Computed values

BLYP gives Ni3Cu (space group R-3m) a density of states within about 0.2 eV of the Fermi energy of 1.393 states/eV per atom, an average electron speed at the Fermi level of 2.458 10⁵ m/s, a DOS spin polarization near E_F of -72.79 % and a largest on-site spin moment of 0.626 μB.

SevenNet-l3i5 (machine-learned potential) gives SnS (space group #225) (keeping the PbS lattice) a longitudinal sound speed in the polycrystalline material of 3.812 km/s, an isotropic aggregate V_S of 2.119 km/s and an elastic Debye temperature θ_D of 233.9 K. As measured, unstrained SnS (Pnma) has a longitudinal speed of sound of 3715 m/s (ultrasonic pulse echo), a transverse speed of sound of 1701 m/s, or 1.701 km/s (ultrasonic pulse echo) and a Debye temperature of 190 K (effective lattice temperature seen by Sn, high-temperature region, 119Sn Mössbauer recoil-free fraction).

DFT (r2SCAN) gives ordered Ge0.75Si0.25O2 (space group #65) a unit cell dimension a of 6.150 Å, a unit cell dimension b of 6.170 Å, a c-axis lattice parameter of 5.656 Å, a calculated density of 5.787 g/cm³, an average nearest-neighbor distance ⟨d_NN⟩ of 1.828 Å and a smallest first-neighbour distance of germanium of 1.868 Å.

PET-OMat-S (machine-learned potential) predicts that AlCo8Ta3 (space group #160) has a mean atomic volume of 12.4 Å³/atom.

DFT (LDA) predicts that Bi3In5 (space group #140) has a mean atomic volume of 27.0 Å³/atom.

DFT-PBEsol predicts that AuAg2Cl3 (space group #164) has a unit cell dimension a of 3.911 Å, a c-axis lattice parameter of 9.151 Å, a calculated density of 7.109 g/cm³ and an average nearest-neighbor distance ⟨d_NN⟩ of 2.723 Å.

DFT (r2SCAN) predicts that ZrMoSe4 (space group P-6m2) (remark: doubtful) has a density of states within about 0.2 eV of the Fermi energy of 0.150 states/eV per atom.

DFT-PBEsol predicts that Zr2GeSiO8 (space group #35) has a lowest zone-center optical phonon frequency (negative if imaginary) of -26.48 cm⁻¹, a one-third of the trace of the high-frequency dielectric tensor of 4.825 and a n_∞ (orientational average) of 2.196.

DFT-PBE gives thiospinel Cr4FeCuS8 (remark: not the ground state) a formation energy per atom of -0.62 eV per atom.

DFT-PBE gives L12 Zn3Ti (keeping the VZn3 lattice) an average nearest-neighbor distance ⟨d_NN⟩ of 2.704 Å and an avg. NN distance at the Ti site (12 neighbors) of 2.704 Å.

DFT-PBE gives B2 ZnY (space group #221) (remark: without LO-TO splitting) a top zone-centre optical mode of 140 cm⁻¹.

PET-OMAD-S (machine-learned potential) predicts that Ag2PdH4 (space group I4/mmm) has a lowest zone-center optical phonon frequency (negative if imaginary) of -184.1 cm⁻¹.

DFT-PBE predicts that Tl3I2Br (space group #187) has a lowest zone-center optical phonon frequency (negative if imaginary) of 20.40 cm⁻¹ and a one-third of the trace of the high-frequency dielectric tensor of 5.093.

DFT-PBEsol gives PbZrO3 (space group P4mm) (+2% biaxial strain in the (001) plane, other dimensions held) a harmonic mean of the directional hole effective masses of 0.626 mₑ and a direction-averaged in-plane stress σ_ip (positive for tension) of 5.828 GPa.

PBE+D3(BJ) predicts that MoTaS4 (space group #187) has a calculated density of 6.218 g/cm³, an average nearest-neighbor distance ⟨d_NN⟩ of 2.433 Å, a unit cell dimension a of 3.227 Å, a c-axis lattice parameter of 12.00 Å and an avg. NN distance at the Mo site (6 neighbors) of 2.415 Å.

vdW-DF-cx gives ordered Mg0.5Zn0.5O (space group #6) ((010) biaxial strain, ε_∥ = +2%, ε_⊥ = 0) a calculated direct gap E_g,dir of 1.653 eV. Experiment gives Mg0.5Zn0.5O (alloy, P63mc) a band gap of 4.5 eV (film).

DFT-PBEsol predicts that AuAgF4 (space group #140) ((001) in-plane biaxial strain of -2%) has a mean atomic volume of 14.3 Å³/atom. When unstrained AuAgF4 (I4/mcm) is measured, the volume is 15.12 Å³/atom (diffraction).

EAM (force field) predicts that Ta2W2Ti (space group #8) (uniaxial strain ε = -1.2% along [001]) has a mean atomic volume of 16.9 Å³/atom.

DFT-PBEsol predicts that Li3PS4 (space group #121) (at a pressure of 2.5 GPa) has a change in cell volume of -6.135 %.

PET-OMat-S (machine-learned potential) gives Al4Co6TaZr (space group #25) a formation energy per atom of -0.46 eV per atom.

DFT-PBEsol predicts that a sheet of As2S3 (-1% uniaxial strain in its plane, at right angles to a shortest lattice vector) has an energy relative to the unstrained structure of 0.486 meV per atom and a uniaxial stress as force per unit width (positive for tension) of -0.322 N/m.

DFT-PBEsol gives Zr5C2N3 (space group #12) (uniaxial strain ε = +0.75% along [100]) a density of states within about 0.2 eV of the Fermi energy of 0.277 states/eV per atom, an energy relative to the unstrained structure of 0.890 meV per atom and an applied uniaxial stress (σ > 0 for tension) of 3.207 GPa.

DFT-PBE predicts that TiNi2Al (space group Fm-3m) has a formation energy per atom of -0.63 eV per atom.

GFN1-xTB (tight binding) gives W2Mo2SSe7 (space group P3m1) (-1.6% biaxial strain in the (0001) plane) a m_e* of 1.09 mₑ.